We ran DFT (r2SCAN) on LiFe₂Ge [Pmmn] and found that its calculated band gap is 0.0 eV.
When FeNbTe [F-43m] is calculated with r²SCAN+rVV10, the largest atomic moment is 0.66 μB, the magnetisation is 0.20 T, the size of the spin polarisation at Fermi level is 71 % and the lead of parallel spins over the best other order is 27 meV per magnetic atom.
We ran r²SCAN+rVV10 on LiTl₂CuSiTe₄ [C222] and found that its density is 6.70 g/cm³, its energy above competing phases is 55 meV/atom and its cohesive energy is 3.13 eV/atom.
We ran DFT (r2SCAN) on AlMo₄N₅ [P2₁2₁2] and found that its calculated band gap is 0.0 eV.
When HfCuAsSe [P3m1] (start: HSE06) is calculated with GW (G0W0 from HSE06), the calculated band gap is 0.5 eV.
When Cd₃IrO₆ [Ia-3] is calculated with hybrid DFT (HSE06), the net magnetic moment is 0.0 μB per atom.
When Co₂B₆O₉ClF₂(NO₃) [R3] is calculated with r²SCAN+U+rVV10, the shear modulus is 33 GPa and the Young's modulus is 85 GPa.
We ran DFT (r2SCAN) on TiNbN2 [R-3m] and found that its formation energy is -1.5 eV per atom.
We ran DFT (r2SCAN) on MnRhB [P-62m] and found that its net magnetic moment is 1.3 μB per atom.
We ran r²SCAN+DMFT at 600 K with U = 10.3 eV on ordered Cu₂Ge₀.₂₅Si₀.₇₅O₄ [C222] (u: 10.3, double counting: following, bands: r2scan, kelvin: 600) and found that its magnetic ions' share of the states at the poorer edge of the gap by DMFT, taken as 0 if there is no gap or a wide band sets it is 42 %.
When MnPd4Pt4 [I4/mmm] is calculated with DFT (r2SCAN), the formation energy is -0.2 eV per atom.
When Pd2HfTaSe6 [C2/m] is calculated with r²SCAN+rVV10, the density is 7.61 g/cm³, the energy above competing phases is 51 meV/atom, the cohesive energy is 4.89 eV/atom and the states at Fermi level is 0.11 per eV per atom.
We ran DFT (r2SCAN) on Fe₂IrPt₂ [I4/mmm] and found that its density is 16.50 g/cm³, its energy above competing phases is 26 meV/atom, its cohesive energy is 5.81 eV/atom and its states at Fermi level is 0.52 per eV per atom.
We ran DFT (r2SCAN) on Ta₂Ir₅Si [Pbam] and found that its density is 19.02 g/cm³, its energy above competing phases is 146 meV/atom, its cohesive energy is 7.66 eV/atom and its states at Fermi level is 0.58 per eV per atom.
When CrRuAl₃ [Cmmm] is calculated with DFT (r2SCAN), the formation energy is -0.4 eV per atom.
We ran DFT (r2SCAN) on ordered Ba₀.₃₇₅Sr₀.₆₂₅Si₂ [Pm] and found that its density is 3.32 g/cm³, its energy above competing phases is 12 meV/atom and its cohesive energy is 4.16 eV/atom.
When the (411) surface of Pa3N4 [I-43d] is calculated with DFT (r2SCAN), the surface energy is 1.3 J/m².
We ran r²SCAN+U+rVV10 on Bi₂Ni₂O₅ [P-1] and found that its density is 8.15 g/cm³ and its energy above competing phases is 36 meV/atom.
We ran r²SCAN+rVV10 on V₃Se₅ [P-1] and found that its density is 5.67 g/cm³, its energy above competing phases is 6 meV/atom, its cohesive energy is 4.50 eV/atom and its states at Fermi level is 0.10 per eV per atom.
When NaLi₂Mn₄N₃S [P4mm] is calculated with DFT (r2SCAN), the largest atomic moment is 3.53 μB, the magnetisation is 0.00 T, the size of the spin polarisation at Fermi level is 0.00 % and the lead of parallel spins over the best other order is -251 meV per magnetic atom.
We ran DFT (r2SCAN) on YNiHfN₃ [R3m] and found that its net magnetic moment is 0.0 μB per atom.
We ran hybrid DFT (HSE06) on Be₂SiO₄ [I-42d] and found that its calculated band gap is 8.1 eV. In experiments on Be2SiO4 (R-3), the band gap is 8.5 eV (single crystal, 300 K, estimate from VUV reflection and luminescence excitation spectra).
When MnFe₆In₄SnO₁₈ [P312] is calculated with r²SCAN+U, the largest atomic moment is 4.30 μB, the magnetisation is 0.17 T and the lead of parallel spins over the best other order is -180 meV per magnetic atom.
When ordered K₀.₅Na₀.₅NbO₂ [P-3m1] is calculated with r²SCAN+rVV10, the formation energy is -2.5 eV per atom.